Calculated properties

formula  symmetry  expt.  method  cell volume per atom [Å3/atom]
HgSSeZn  R3m  -  DFT (LDA)  23.2
IrGe  P213  IrGe (Pnma): volume 15.37 Å³/atom (diffraction)  DFT (LDA)  14.2